Simulation summary

* AlAs4In3 in Pm: evGW0@r²SCAN computed min. direct gap 0.945 eV
* Rb2ZnSnTe4 in I-42m, on the lattice of Rb2ZnGeTe4: LDA computed E_g 0.67 eV
* Mo3Nb2Ta in P4/mmm: r2SCAN c-axis resistivity–mean free path product 7.902 10⁻¹⁶ Ω m²
* Al3BN2P2 in P3m1: r²SCAN+SOC V/N 13.1 A^3/atom
* Al2AsB2P3 in P3m1: MACE-MPA-0 (machine-learned potential) V/N 16.4 A^3/atom
* Sn2Te5 in C2/m: LDA (remark: doubtful: it includes the strain energy of another functional's geometry) ΔH_f -0.03 eV per atom
* KTaO3 in Pm-3m, +2.4% uniaxial strain along [001], other dimensions held: GW (G0W0@PBE) computed min. direct gap 3.999 eV; vs experimental value: unstrained KTaO3 (Pm-3m): smallest direct gap = 4.35 eV (single crystal, spectroscopic ellipsometry)
* Mo5Ta in Cmmm: r2SCAN density of states within about 0.2 eV of the Fermi energy 0.478 states/eV per atom
* Al4AsSb3 in R-3m, at a pressure of 1.5 GPa: PET-MAD-S 1.6 (machine-learned potential) (remark: without LO-TO splitting) highest phonon wavenumber at q = 0 (without LO–TO splitting) 280 1/cm
* Al2BaRh3 in P6/mmm: SOGGA ΔH_f -0.61 eV per atom
* GeNiZr in P-62m: LDA density of states within about 0.2 eV of the Fermi energy 0.551 states/eV per atom
* Ni2Si2V in I4/mmm: optB86b-vdW density of states within about 0.2 eV of the Fermi energy 0.579 states/eV per atom, near-E_F spin polarization -15.06 %, largest local spin magnetic moment μ_spin 0.777 Bohr magnetons
* Li4Sb2Sr in R-3m, shear strain of +4.5% between the [1-100] and [0001] directions: rev-vdW-DF2 min. optical phonon freq. at Γ (imag. as negative) 64.93 1/cm
* NaAgS in P63/mmc: HSE06 computed E_g 0.97 eV
* AsAuO2 in P21/m, ε_biax = -0.8% in the (001) plane: PBEsol ε(0) 24.0
* Al3GaN4 in P-4m2, ε_biax = +2% in the (100) plane: PET-OMat-S (machine-learned potential) V/N 11.3 A^3/atom